We ran TPSSh on K$_{2}$TlInSb$_{2}$ (Cm, no. 8) (cell parameters taken from K$_{2}$AlInSb$_{2}$) and found that its calculated direct gap E$_{g}$,dir is 0.850 eV. When Co$_{5}$PtCu (I4mm, no. 107) (shear strain of +2.25% between the [110] and [001] directions) is calculated with PBEsol, the magnetization M is 1.22 μ_B/atom. We ran rVV10 on C$_{20}$H$_{20}$F$_{6}$O$_{4}$PS$_{12}$ (P$\bar{1}$, no. 2) and found that its softest optical mode frequency at q = 0 (negative if unstable) is 36.00 cm⁻¹. When Co$_{3}$Pd$_{2}$Fe$_{3}$ (P3m1, no. 156) (cell parameters taken from Co$_{3}$Pd$_{2}$Ge$_{3}$) is calculated with PBEsol+DMFT, the largest paramagnetic-state d-shell local moment at long times is 2.567 μ_B and the largest equal-time local magnetic moment of any d shell is 2.787 μ_B. When C$_{2}$H$_{8}$FN$_{4}$O$_{4}$P (Cc, no. 9) is calculated with DD-r2SCANH, the calculated direct gap E$_{g}$,dir is 9.334 eV. When Cu2ZnGeS4 (Ama2, #40) is calculated with PBEsol, the volume is 18.2 A^3/atom. When VRu$_{7}$ (Fm$\bar{3}$m, no. 225) (cell parameters taken from VNi$_{7}$) is calculated with PBEsol+DMFT, the largest paramagnetic-state d-shell local moment at long times is 0.084 μ_B, the largest equal-time local magnetic moment of any d shell is 1.765 μ_B and the QP mass enhancement is 1.144. When B2 NiMn is calculated with r2SCAN, the density of states N(E) averaged over approximately E$_{F}$ ± 0.2 eV is 0.527 states/eV per atom, the mean magnitude of the group velocity on the Fermi surface is 4.724 10⁵ m/s, the DOS spin polarization near E$_{F}$ is -41.83 % and the maximum local spin moment is 3.829 μ_B. We ran GLLB-SC on ordered PtSe$_{0.125}$S$_{0.875}$ (P1, no. 1) (+1.6% axial strain in the [010] direction) and found that its calculated direct gap E$_{g}$,dir is 0.845 eV. We ran r2SCAN on Sr$_{8}$Ir$_{4}$CoPt$_{3}$ (R3m, no. 160) and found that its calculated electronic band gap is 0.00 eV. We ran r2SCAN0 on Cs$_{2}$SnO$_{2}$ (P$\bar{1}$, no. 2) (cell parameters taken from Cs$_{2}$PbO$_{2}$) and found that its calculated direct gap E$_{g}$,dir is 3.175 eV. When TiCoSn (P$\bar{6}$2m, no. 189) is calculated with PBEsol, the enthalpy of formation is -0.39 eV per atom. We ran WC on Hf$_{3}$Ge$_{2}$SiN$_{8}$ (R3m, no. 160) (remark: doubtful: it includes the strain energy of another functional's geometry) and found that its enthalpy of formation is -1.10 eV per atom. We ran PBEsol+SOC on TiNbRu$_{3}$Al$_{3}$ (Pmm2, no. 25) and found that its density of states N(E) averaged over approximately E$_{F}$ ± 0.2 eV is 0.730 states/eV per atom. We ran BEEF-vdW on HfAgGe$_{2}$ (P4/nmm, no. 129) and found that its calculated electronic band gap is 0.00 eV. We ran HSE06 on RbLiSiF$_{6}$ (P312, no. 149) and found that its volume is 14.9 A^3/atom. We ran optPBE-vdW on Ge$_{2}$Bi$_{2}$S$_{5}$ (P$\bar{3}$m1, no. 164) and found that its effective mass of electrons is 0.23 m0. When PdAu$_{4}$Ag$_{3}$ (I4/mmm, no. 139) (under biaxial strain of +2.4% in the (001) plane) is calculated with r2SCAN, the density of states N(E) averaged over approximately E$_{F}$ ± 0.2 eV is 0.270 states/eV per atom, the strain energy is 3.629 meV/atom and the average in-plane normal stress (+ tensile, − compressive) is 1.279 GPa. When Sc$_{4}$AgNi$_{2}$Li (R$\bar{3}$m, no. 166) is calculated with PBEsol, the softest optical mode frequency at q = 0 (negative if unstable) is 74.93 cm⁻¹. We ran PBEsol on Mg$_{2}$Pb$_{2}$P$_{3}$As (C2, no. 5) (remark: without LO-TO splitting) and found that its top zone-centre optical mode is 351 cm⁻¹. When UAsTe (P4/nmm, no. 129) (under biaxial strain of +1.5% in the (001) plane) is calculated with HSE06, the magnetization M is 0.73 μ_B/atom. In experiments on unstrained UAsTe (I4/mmm), the saturation moment per atom is 0.43 μB (magnetization). We ran r2SCAN on Mn$_{8}$CoNi$_{3}$Al$_{4}$ (P$\bar{4}$3m, no. 215) (remark: doubtful: the cells may be in different spin or electronic states, so their differences needn't come from the stated change) and found that its magnetization M is 1.81 μ_B/atom. We ran BEEF-vdW on LaNi$_{4}$Al$_{2}$ (I4/mmm, no. 139) and found that its volume is 14.9 A^3/atom. We ran PET-OMAD-S (machine-learned potential) on Al$_{4}$N$_{2}$AsSb (Pmm2, no. 25) and found that its volume is 16.6 A^3/atom.